First-principles data

r²SCAN run on SnSi4C5 (P3m1), Bi substituting for Sn, 1 in 4 finished: substitution energy E_sub = 3.1 eV
GGA-PBE run on anti-NiAs-type NNb, (10-10) surface, 7.7 Å film finished: DOS within ~0.2 eV of EF = 0.470 states/eV per atom
r²SCAN run on yttrium cobalt boride (YCo2B2) (I4/mmm, No. 139), (101) surface, 13.3 Å film finished: DOS within ~0.2 eV of EF = 0.426 states/eV per atom
PBE+D3(BJ) run on HfSe3TeZr (Pm, No. 6), two-dimensional structure, 1 layer finished: mean nearest-neighbour (NN) spacing = 2.704 Å, thickness between the outermost atoms = 3.445 Å, lattice parameter a = 3.780 Å, lattice constant b = 6.548 Å
r²SCAN+rVV10 run on ordered Al0.2Sc0.8N (R-3m, No. 166), neutral v_N (site 3 of 3), 40-atom cell, from the pure elements (remark: doubtful: it includes the strain energy of another functional's geometry) finished: ΔEf = 4.4 eV
PBE+U run on tetragonal perovskite O3PbTi, Sb_Pb, 12.5% Sb finished: calculated widest DOS gap near the Fermi level EF = 2.387 eV, calculated HOMO-LUMO energy gap ΔEHL = 0.000 eV
LDA run on barium titanium tin oxide (Ba2TiSnO6) (Fm-3m, No. 225) finished: calculated VBM–CBM gap = 3.1 eV
HSE06@PBE run on ordered Rb0.5K0.5Cl (P4/mmm, No. 123), (110) surface, 16.4 Å film finished: calculated lowest direct band-gap energy E_dir = 6.018 eV
MACE-MPA-0 (machine-learned potential) run on SnGeO4 (I41md), (110) surface, 9.4 Å film finished: E_surf = 0.9 J m-2
GGA-PBE run on La3In8Pb (Pmmm), Cd substituting for In (site 3 of 5), 6.25% Cd (remark: doubtful) finished: DOS within ~0.4 eV of EF = 0.519 states/eV per atom
GGA-PBEsol run on Fe3Ni2 intermetallic, (001)-oriented slab, about 13 Å thick ({100} on the underlying tetragonal axes) finished: calculated VBM–CBM gap = 0.0 eV
MACE-MPA-0 (machine-learned potential) run on indium scandium aluminum oxide (InSc2AlO6) (Cm, No. 8) finished: bulk elastic modulus = 128 GPa
PBE+D3(BJ) run on CuPt-ordered InAs0.5Sb0.5, (11-20) surface, 8.9 Å film finished: VBM depth below vacuum = 4.6 eV
r²SCAN run on ordered Si2.5Ge0.5N4 (Pm, No. 6) finished: lattice parameter a = 7.660 Å, lattice constant b = 2.933 Å, length of lattice vector c = 7.685 Å
r²SCAN+D3(BJ) run on Hf2SSe5Zr (Cm, No. 8) finished: ΔEf = -1.6 eV atom⁻¹
LDA run on 1T-CrTe2 (P-3m1) finished: net magnetization = 0.8 Bohr magnetons per atom [lab value: saturation moment per atom = 0.7 μB (magnetisation)]
HSE06@PBE run on CaMg2Bi2 intermetallic (P-3m1, No. 164), (11-20) surface, 9.5 Å film finished: electron affinity χ = 3.2 eV
GGA-PBEsol run on α-Ge, (001) surface, 10.0 Å film, hydrogen-capped finished: slab thickness between the outermost non-H nuclei = 8.427 Å, minimum pair distance r_min (H atoms omitted) = 2.442 Å
r²SCAN run on gold aluminum telluride (AuAlTe2) (P3m1, No. 156), (11-20) surface, 4.4 Å film (remark: doubtful: it includes the strain energy of another functional's geometry) finished: E_surf = 0.0 J m-2
GGA-PBE run on ordered Ga0.5Al0.5N (Cm, No. 8), Si_Al (site 2 of 3), 1 in 9 (remark: doubtful: it includes the strain energy of another functional's geometry) finished: substitution energy E_sub = 2.5 eV
GGA-PBEsol run on HfFe2 intermetallic (Fd-3m, No. 227), substitutional vanadium on the Hf site, 1 in 8 (remark: doubtful) finished: DOS within ~0.4 eV of EF = 0.999 states/eV per atom, spin polarization near the Fermi level = -12.44 %, M_tot per cell = 23.32 Bohr magnetons, max. atomic spin moment ms = 1.757 Bohr magnetons
LDA run on AlAgCu2 intermetallic (P2/m, No. 10) finished: DOS within ~0.4 eV of EF = 0.297 states/eV per atom
GGA-PBEsol run on sinoite (N2OSi2), (010) surface, 8.3 Å film finished: E_surf = 2.2 J m-2
SCAN run on CdCl2 (R-3m) (remark: doubtful) finished: mh* (harmonic average over directions) = 1.297 m_e